formula & symmetry & case & experimental value & method & mean atomic volume [Å³ per atom] \\
\hline
BaFeSO & P2$_1$/m & - & - & DFT-r2SCAN & 19.7 \\
Ca$_3$Zn & Pm$\bar{3}$m & - & - & PET-OMat-S (machine-learned potential) & 32.6 \\
RuAl & I41/amd & - & RuAl (Pm-3m): volume = 13.39 Å³/atom (diffraction) & DFT-PBEsol & 13.6 \\
Au$_5$Cu$_4$ & I4/mmm & - & - & MACE-MPA-0 (machine-learned potential) & 15.6 \\
ScZr2ZnN & P4/mmm & - & - & r2SCAN+D3(BJ)+SOC & 16.9 \\
antifluorite Mg$_2$Si & - & - & volume = 21.22 Å³/atom (diffraction) & DFT-PBEsol & 21.1 \\
Mg$_2$AuIn & P4/mmm & - & - & PET-OMAD-S (machine-learned potential) & 19.2 \\
Ba3AsBr3 & Pm-3m & - & - & DFT (LDA) & 38.3 \\
ordered Al$_{0.5}$Ga$_{0.5}$PTe$_3$Se & P1 & - & - & DFT-HSE06 & 32.5 \\
SO3 & P21/c & - & volume = 13.78 Å³/atom (diffraction) & rVV10 & 13.2 \\
GaAlNP & P3m1 & under 4.5 GPa pressure & - & vdW-DF-cx & 14.9 \\
Y2Cu2Zn & Immm & - & - & DFT-r2SCAN & 19.6 \\
9R-BaRuO$_3$ & R$\bar{3}$m & uniaxial strain ε = -1.2% along [11$\bar{2}$0] & unstrained BaRuO3 (R-3m): volume = 13.78 Å³/atom (diffraction) & PET-OMat-S (machine-learned potential) & 14.1 \\
ordered Ag$_2$AuTa$_{0.5}$Nb$_{0.5}$S$_4$ & P$\bar{4}$m2 & - & - & AM05 & 26.2 \\
ordered CdSn$_{0.5}$Si$_{0.5}$As$_2$ & I$\bar{4}$2m & uniaxial strain ε = +1.2% along [100] & - & DFT-HSE06 & 26.2 \\
Ta$_2$WB$_2$ & P4/mbm & - & - & DFT-r2SCAN & 12.2 \\